First-principles data

| compound | symmetry | measured | method | calculated energy gap [eV] |
|---|---|---|---|---|
| antiferroelectric orthorhombic sodium niobate | #57 | band gap 3.4 eV (photoconductivity) | HSE06 | 3.87 |
| Li3InO3 | R-3 | - | HSE06 | 4.78 |
| IrPTe | #61 | - | HSE06+D3 | 1.74 |
| Cu2CdI4 | I-42m | - | DD-r²SCANH with spin-orbit coupling | 2.95 |
| C₁₁H₉O₁₀ | #148 | - | DD-r²SCANH | 8.09 |
| LaGaBr4Cl2 | P2 | - | HSE06 | 4.62 |
| TlY2CuSe4 | R3m | - | HSE06 | 1.71 |
| Na2BaSnTe4 | I-42m | - | r²SCAN+rVV10 | 0.74 |
| 4H-tin disulfide | - | band gap 2.22 eV (4-layer polytype, optical absorption) | HSE06 | 2.15 |
| Pd₂La | #227 | - | r²SCAN | 0.00 |
| Bi₂Si₃O₁₂B₂ | #199 | - | r²SCAN | 4.70 |
| HfGeSe | #129 | - | HSE06 | 0.00 |
| Cu₅Li₃Ge₄O₁₂ | #10 | - | HSE06 | 2.65 |
| AlLuCO | #166 | - | HSE06 | 1.29 |
| Hg₂SiO₄ | #70 | - | r²SCAN+rVV10 | 1.83 |
| K2PtF4 | C2/m | - | HSE06 | 4.86 |